Simulation summary

InAlS3 [R-3]
functional: SevenNet-0 (machine-learned potential)
bulk elastic modulus: 72 GPa

AlNbO4 [P-4m2], at a pressure of 10 GPa
functional: MS2
remark: doubtful
hole effective mass (harmonic mean over directions): 1.071 mₑ

α-CsCl, at a pressure of 1.5 GPa
functional: HSE06@PBE
calculated minimum direct energy gap: 6.542 eV
lab value: CsCl (CsCl type, Pm-3m) at ambient pressure: band gap 8.3 eV (mostly low-temperature values)

NaLaAl2As2 [Pm]
functional: PET-OMAD-S (machine-learned potential)
bulk elastic modulus: 44 GPa

Sn3Ge7 [R3m], +2.25% biaxial strain parallel to (0001)
functional: GFN1-xTB (tight binding)
cell volume per atom: 27.5 Å^3/atom

PbCdSSe [R3m]
functional: vdW-DF-C09
bulk elastic modulus: 64 GPa

ZrSn3S8 [R-3m]
functional: LDA
calculated E_g: 0.41 eV

Pt3Fe [P4/mmm], +3.6% biaxial strain parallel to (001)
functional: PBE
net spin moment: 0.00 μB/atom
lab value: unstrained Pt3Fe (disordered fcc, Fm-3m): saturation moment per atom 1 μB (disordered by cold working, low temperature)

ScAlN2 [P-6m2], +1.5% shear strain between [1-100] and [0001]
functional: GW (G0W0@PBE)
calculated E_g: 2.72 eV

Hg2STe [P3m1]
functional: r2SCAN
cell volume per atom: 30.8 Å^3/atom

wurtzite InSb
functional: PBEsol
softest optical mode frequency at q = 0 (negative if unstable): 27.46 cm^-1

ZrCo3B2 [R-3m]
functional: PBE
net spin moment: 0.00 μB/atom

CdCo2O3 [C2/m], -1% biaxial strain parallel to (001)
functional: PET-OMat-S (machine-learned potential)
remark: doubtful
cell volume per atom: 11.0 Å^3/atom

Ga4TeSe2S [P3m1], P3m1 chemical order, 12% hetero-pairs
functional: PBE+D3(BJ)
crystal density: 4.938 g cm⁻³
average nearest-neighbor distance ⟨d_NN⟩: 2.473 Å
unit-cell edge length a: 3.819 Å
c lattice constant: 31.77 Å

BaNi2P2 [I4/mmm], -1% biaxial strain parallel to (001)
functional: PET-OMat-S (machine-learned potential)
total energy per atom referenced to zero strain: 0.940 meV/atom
mean in-plane normal stress in the tension-positive convention: -0.810 GPa

MnFePd3Co3 [P2/m]
functional: AM05
net spin moment: 1.54 μB/atom

AgIn2Sn [Cmmm]
functional: revTPSS
remark: doubtful
average Fermi velocity: 9.564 10⁵ m/s

hcp Zn [P63/mmc]
functional: PBEsol
DOS within ~0.2 eV of E_F: 0.260 states/eV per atom
average Fermi velocity: 10.93 10⁵ m/s

WMoSe3Te, 2D form
functional: optB88-vdW
remark: doubtful: it includes the strain energy of another functional's geometry
E_f: -0.31 eV/atom

Ga2Al3P3As2 [R3m], +0.75% uniaxial strain along [0001]
functional: PBE
unit-cell edge length a: 3.953 Å
c lattice constant: 48.85 Å
crystal density: 3.491 g cm⁻³
average nearest-neighbor distance ⟨d_NN⟩: 2.414 Å
shortest center-to-vertex distance in the As coordination polyhedron: 2.445 Å
maximum distance from As to its first-shell neighbors: 2.496 Å

MgHgS2 [R3m], -2.4% biaxial strain in the (0001) plane
functional: LDA
cell volume per atom: 22.8 Å^3/atom

TaNb3As2P2 [Cm], uniaxial strain ∥ [010]: -1.6%
functional: PET-OMat-S (machine-learned potential)
total energy per atom referenced to zero strain: 2.724 meV/atom
uniaxial tensile stress (negative in compression): -3.278 GPa

CsCl-type ScAg
functional: PBE
cell volume per atom: 20.3 Å^3/atom
lab value: volume 19.86 Å³/atom (diffraction)

FeSbS4 [Cmmm]
functional: PBE
cell volume per atom: 20.5 Å^3/atom